First-principles data

When a neutral Mn vacancy in MnFe4Co2Ni (I4/mmm) (32-atom cell) is calculated with BEEF-vdW, the density of states within about 0.4 eV of the Fermi level is 0.966 states/eV per atom, the spin polarisation near the Fermi level is -47.91 %, the net spin moment of the cell is 68.93 μB and the largest spin moment on one atom is 2.822 μB. We ran HISS on Fe<sub>Co</sub> (next to 2 B) in Co<sub>21</sub>Ga<sub>2</sub>B<sub>6</sub> (No. 225) (substitution level 1/21) (remark: doubtful: the cells may be in different spin or electronic states, so their differences needn't come from the stated change) and found that its density of states within about 0.4 eV of the Fermi level is 0.178 states/eV per atom, its spin polarisation near the Fermi level is -10.08 %, its net spin moment of the cell is 36.87 μB and its largest spin moment on one atom is 3.280 μB. When YScCu (P4/nmm) is calculated with SCAN+rVV10, the density of states within about 0.4 eV of the Fermi level is 1.090 states/eV per atom. We ran TM on La<sub>Nb</sub> in Nb<sub>3</sub>S<sub>4</sub> (No. 176) (dopant: La, 8.33%) and found that its density of states within about 0.4 eV of the Fermi level is 0.383 states/eV per atom. When Bi<sub>Sn</sub> in SnTiNb<sub>2</sub>S<sub>8</sub> (No. 5) (substitution level 1/4) is calculated with rVV10, the density of states within about 0.4 eV of the Fermi level is 0.433 states/eV per atom. When CaY<sub>3</sub>Bi<sub>4</sub> (No. 13) is calculated with r²SCAN, the density of states within about 0.4 eV of the Fermi level is 0.395 states/eV per atom. We ran optPBE-vdW on Y<sub>Ga</sub> (q = 0) in Y<sub>3</sub>NiGa<sub>3</sub>Sn<sub>2</sub> (No. 157) (supercell of 27 atoms) and found that its density of states within about 0.4 eV of the Fermi level is 0.511 states/eV per atom. When Hf substituting for V in V2PtSi2 (P4/mbm) (1 in 12) is calculated with PBEsol, the density of states within about 0.4 eV of the Fermi level is 0.740 states/eV per atom. Measurements on FeB (Pnma) find an ordered moment of 1.1 μB (for Fe, 4 K, magnetisation). We ran PBEsol on FeB (No. 62) and found that its density of states within about 0.4 eV of the Fermi level is 0.804 states/eV per atom, its spin polarisation near the Fermi level is -66.81 % and its largest spin moment on one atom is 1.167 μB. When NbSn2PtTe8 (P2/m) is calculated with HSE06+D3(BJ), the density of states within about 0.4 eV of the Fermi level is 0.367 states/eV per atom. We ran AM05 on Au5Sb3 (Pmm2) (remark: doubtful) and found that its density of states within about 0.4 eV of the Fermi level is 0.349 states/eV per atom. We ran r²SCAN+SOC on Vac<sub>Ti</sub> (q = 0) in MgTiGa<sub>2</sub> (No. 123) (supercell of 32 atoms) and found that its density of states within about 0.4 eV of the Fermi level is 0.393 states/eV per atom.